| Formula | Symmetry | Case | Method | Remark | Result | expt. |
|---|---|---|---|---|---|---|
| C2NbTa | No. 174 | at p = 7.5 GPa | AM05 | - | N(E) within ~0.4 eV of E_F 0.531 states/eV per atom | - |
| Ba2InO6P | No. 123 | - | PBEsol | - | volume 13.0 A^3/atom | - |
| double perovskite Ba2NbO6Sc | - | - | RPBE | - | lowest zone-center optical phonon frequency (negative if imaginary) 107.2 cm⁻¹ | - |
| HgTe2Zn | No. 115 | (110) in-plane biaxial strain of +3% | PBE | - | volume 33.7 A^3/atom | - |
| FeGa2Gd | No. 65 | - | PET-OMat-S (machine-learned potential) | - | lowest zone-center optical phonon frequency (negative if imaginary) 57.28 cm⁻¹ | - |
| BeCd2HgS4 | No. 25 | - | PBEsol | - | lowest zone-center optical phonon frequency (negative if imaginary) 30.78 cm⁻¹ | - |
| N8Pb3Si3 | No. 146 | - | PET-MAD-S 1.6 (machine-learned potential) | - | elastic modulus C44 46.71 GPa; isotropic Poisson ratio (VRH) 0.356; polycrystalline longitudinal sound velocity 5.255 km s⁻¹; isotropic aggregate V_S 2.487 km s⁻¹; θ_D^el 354.8 K | - |
| InS (indium(II) sulfide) | - | nanosheet | revTPSS | - | ionisation energy 6.51 eV | - |
| rutile tantalum(IV) oxide | No. 136 | at p = 6 GPa | MACE-MPA-0 (machine-learned potential) | - | volume 11.7 A^3/atom | TaO2 (I41/a) at ambient pressure: volume 11.31 Å³/atom (diffraction) |
| Zr3HfO8 | Pmm2 | -0.75% uniaxial strain along [100] | PBEsol | doubtful | m_h* (harmonic average over directions) 1.191 m_e | - |
| SiGe7 | P3m1 | - | GFN1-xTB (tight binding) | doubtful: the gap is so narrow that the bands may be crossed or inverted | theoretical band-gap energy 0.10 eV | - |
| GeS5Se3Sn3 | No. 6 | (001) in-plane biaxial strain of -0.8% | PBE+D3(BJ) | - | volume 22.6 A^3/atom | - |
| C5Mo4Ti4 | No. 8 | (010) in-plane biaxial strain of +1% | PBE | - | volume 12.3 A^3/atom | - |
| Na2SiO3 (disodium metasilicate) | No. 36 | - | PBEsol | - | electron band mass 0.46 m_e | - |
| Ag2Lu | No. 139 | - | PBE | - | a-axis length 3.676 Å; c 9.193 Å; mass density 10.45 g/cm^3; mean nearest-neighbor separation 3.007 Å | a = 3.628, c = 9.113 Å (MoSi2 type) |
| Ga4P3Sb | No. 160 | keeping the In4P3Sb lattice | PET-OMAD-S (machine-learned potential) | without LO-TO splitting | highest optical phonon frequency at Γ 281 cm⁻¹ | - |
| CGe2Si7 | No. 160 | - | GFN1-xTB (tight binding) | - | lowest zone-center optical phonon frequency (negative if imaginary) 23.67 cm⁻¹ | - |
| InTe (indium(II) telluride) | No. 140 | - | PET-MAD-S 1.6 (machine-learned potential) | - | E_f -0.40 eV atom⁻¹ | formation enthalpy -71.2 kJ/mol, or -0.369 eV/atom (298.15 K, direct synthesis in a calorimetric bomb) |
| SrIn2As2 | P63/mmc | -3.6% uniaxial strain along [11-20], other dimensions held | HSE06 | - | theoretical band-gap energy 0.51 eV | - |
| Al3In2N5 | No. 166 | keeping the Sc3In2N5 lattice | HSEsol | - | theoretical minimum vertical band gap 1.861 eV | - |
| MoN2Zr | No. 187 | (0001) in-plane biaxial strain of +1.5% | PBE | - | theoretical band-gap energy 0.00 eV | - |
| CoFe6Ni2Pt | No. 99 | - | rSCAN | - | magnetic moment per atom 2.06 μB per atom | - |
| LiCl | P63mc | -1.6% biaxial strain in the (0001) plane | PBEsol | - | lowest zone-center optical phonon frequency (negative if imaginary) 69.05 cm⁻¹; mean electronic dielectric constant ε_∞ 2.556 | unstrained LiCl (Fm-3m): electronic permittivity 2.7 (table mostly at 300 K) |
| BN2Sc | No. 156 | - | PBEsol | - | E_f -0.80 eV atom⁻¹ | - |
| Ba3ZnP2Te | P4/mmm | - | PBE | - | theoretical band-gap energy 0.31 eV | - |
| zircon-type thorium orthogermanate | - | ε = -3% along [100], all other strain components zero | LDA | - | theoretical minimum vertical band gap 4.135 eV | - |
| ZrSi3O8 | Cmmm | - | LDA | - | E_f -3.10 eV atom⁻¹ | - |
| CuH2NaTe2 | No. 49 | - | HSE06 | - | theoretical minimum vertical band gap 2.317 eV | - |
| cubic perovskite barium tin oxide | - | uniaxial strain ε = -1% along [001] | HSE06@PBE | - | theoretical band-gap energy 2.57 eV | unstrained BaSnO3 (cubic perovskite, Pm-3m): band gap 3.0 eV (indirect, approximate) |
| C6Mo3TaW2 | No. 156 | (0001) in-plane biaxial strain of +0.75% | PBE | - | N(E) within ~0.4 eV of E_F 0.296 states/eV per atom; strain energy 2.872 meV/atom; mean biaxial stress (tension positive) 5.612 GPa | - |
| AlIn3N6Sc2 | No. 157 | keeping the In3AlGa2N6 lattice | LDA | - | mean nearest-neighbor separation 1.965 Å; average nearest-neighbor distance at the 4-coordinate Sc site 2.047 Å | - |
| hexagonal iron monotelluride | No. 194 | - | PBE+D2 | - | volume 18.3 A^3/atom | volume 17.67 Å³/atom (diffraction) |